Calculations on GeSi₃ (010) [Imm2, orthorhombic] (film thickness: 12.8 Å, termination: H) with DFT-PBEsol yield a calculated band gap of 0.50 eV.
With PBE+D3, we obtain for quartz-type GeO₂ (0001) (9.5 Å slab) a calculated band gap of 3.39 eV. As measured, bulk GeO2 (hexagonal, quartz type, P3121) has a band gap of 6.6 eV.
With DFT (LDA), we obtain for GaBi (001) [P4/nmm, tetragonal] (4.7 Å slab) a calculated band gap of 0.00 eV.
Calculations on Sc3InN4 [P4/mmm] with HSE06+D3(BJ)-ATM yield a calculated band gap of 1.39 eV.
With DFT-r2SCAN, we obtain for chalcopyrite CuInSe₂ (110) (12.2 Å slab) a calculated band gap of 0.70 eV. In the lab, bulk CuInSe2 (chalcopyrite, I-42d) shows a band gap of 1.0 eV (direct).
With HSE06@PBE, we obtain for Ga₃Al₂P₂As₃ [Imm2, orthorhombic] a calculated band gap of 2.02 eV.
With HSE06@PBE, we obtain for Mg₃CdF₈ [Cmmm, orthorhombic] a calculated band gap of 7.02 eV.
Calculations on a 2D sheet of Sn₃S₂Se₄ [R3, rhombohedral] (2L) with PBE+D3(BJ) yield a calculated band gap of 0.84 eV.
Calculations on the (111) surface of L12 Fe3Pd [Pm-3m] (6.4 Å film) with vdW-DF yield a calculated band gap of 0.00 eV.
Calculations on FeSi (101̄0) [P6₃/mmc, hexagonal] (4.8 Å slab) with DFT-PBE yield a calculated band gap of 0.00 eV. Experiment gives bulk FeSi (cubic, P213) a band gap of 0.06 eV (approximate, below 100 K; gap closes at higher temperature).
With DFT-PBEsol, we obtain for a 2D sheet of BiSbSe₂Te a calculated band gap of 0.84 eV.
Calculations on PtNiAl₃ [P3m1, trigonal] with DFT-PBEsol yield a calculated band gap of 0.00 eV.
With HSE06@PBE, we obtain for Al₃GaP₂N₂ [Cmc2₁, orthorhombic] a calculated band gap of 0.98 eV.
Calculations on BaSrF₄ [Pmn2₁, orthorhombic] with HSE06@PBE yield a calculated band gap of 8.85 eV.
With PBE+D3(BJ), we obtain for a 2D sheet of AlGaMgS₄ [R3m, rhombohedral] (1L) a calculated band gap of 0.00 eV.
With PBE0@PBE, we obtain for a sheet of alpha-GeSe [Pnma] (1 layer) a calculated band gap of 2.25 eV. As measured, GeSe (Pnma) has a band gap of 1.26 eV (nanostructure, 4 layers, diffuse reflectance).
Calculations on TiCu [P-6m2] with DFT-PBEsol yield a calculated band gap of 0.00 eV.
With HSE06@PBE, we obtain for a slab model of the (010) surface of GaAl₂N₃ (thickness ≈ 14 Å, indexed as {110} in the underlying cubic cell) a calculated band gap of 3.61 eV.
With r2SCAN+rVV10, we obtain for GeSn₂S₃Se₃ [Cm, monoclinic] a calculated band gap of 0.79 eV.
Calculations on theta-Al₂O₃ (001) (16.5 Å slab) with HSE06@PBE yield a calculated band gap of 4.59 eV. When bulk Al2O3 (θ, C2/m) is measured, the band gap is 7.4 eV.
With DFT-PBEsol, we obtain for GdC₂ (110) [I4/mmm, tetragonal] (10.4 Å slab) (remark: not the ground state) a calculated band gap of 0.00 eV.
With HSE06@PBE, we obtain for MgZnO₂ (112̄0) [R3m, rhombohedral] (8.1 Å slab) a calculated band gap of 3.68 eV. In the lab, Mg0.5Zn0.5O (alloy) shows a band gap of 4.5 eV (film, metastable solid solution).
With MS2, we obtain for rocksalt LaTe [Fm3̄m, cubic] a calculated band gap of 0.00 eV. Measurements on it find a band gap of 0 eV (NaCl type, a metal, no gap).
With SCAN, we obtain for NaBi [P4/mmm] a calculated band gap of 0.00 eV. In experiments on NaBi (P4/mmm), the band gap is 0 eV (L1_0, a metal, no gap).